Computed values

At the PET-OMAD-S (machine-learned potential) level, TlGa₄AlSb₆ (#156) shows a min. optical phonon freq. at Γ (imag. as negative) of 20.91 cm-1.

According to HSE12s, L21 MnCo₂Al (+1.6% equibiaxial strain in (001), other strain components zero) (remark: doubtful; without LO-TO splitting) has a maximum zone-center phonon frequency (no LO-TO splitting) of 256 cm-1.

According to HSE06+D3(BJ), HfTe₂ (hafnium ditelluride) (#186) has a volume per atom of 29 A^3/atom.

According to LDA, CuSn (#11) (remark: without LO-TO splitting) has a maximum zone-center phonon frequency (no LO-TO splitting) of 221 cm-1.

According to TM, MgZn₄Se₄Te (#44) has a me* of 0.13 m_0.

At the PBEsol level, SrYPb₄ (#119) shows a density of states within about 0.2 eV of the Fermi energy of 0.621 states/eV per atom.

At the PET-MAD-S 1.6 (machine-learned potential) level, NiPdAg₂O₄ (#10) (+2% equibiaxial strain in (001), other strain components zero) (remark: without LO-TO splitting) shows a maximum zone-center phonon frequency (no LO-TO splitting) of 654 cm-1.

When unstrained ScCo2Sn (Fm-3m) is measured, the volume is 14.81 Å³/atom (diffraction). According to r2SCAN+rVV10, ScCo2Sn (Fm-3m) (-1.5% biaxial strain in the (001) plane) has a volume per atom of 14 A^3/atom.

At the r2SCAN+D4 level, LiLuC2O6 (R-3) (+1.6% uniaxial strain along [0001]) shows a min. optical phonon freq. at Γ (imag. as negative) of 97.63 cm-1, an orientationally averaged electronic relative permittivity εr,∞ of 2.875, a long-wavelength index of refraction (isotropic average) of 1.696 and a birefringence (ne − no) of -0.211.

At the r2SCAN level, pirquitasite (silver zinc tin sulfide) (#82) shows a min. optical phonon freq. at Γ (imag. as negative) of 32.25 cm-1.

At the WC+SOC level, ordered Hf₀.₅Ti₀.₅Al (#123) shows a density of states within about 0.2 eV of the Fermi energy of 0.838 states/eV per atom and a ⟨vF⟩ of 3.940 10⁵ m/s.

At the r2SCAN level, YCuGa₅ (#123) shows an electrical resistivity at 300 K of 21 micro-ohm cm.